1. L12 scandium trialuminide: revPBE bulk modulus 84 GPa; vs experiment: bulk modulus 91.5 GPa (L12 ordered cubic, 298 K)
2. titanium nickel oxide (Ti₄Ni₂O) in Fd-3m: r2SCAN+D3 bulk modulus 190 GPa
3. Ba2YCu3O7 in Pmmm: revTPSS, Reuss's bound, as under hydrostatic pressure bulk modulus 122 GPa; vs experiment: bulk modulus 125 GPa (adiabatic; optimal oxygen content, O7-δ)
4. LiCaAlF₆ (lithium calcium aluminium fluoride) in P-31c: revPBE bulk modulus 58 GPa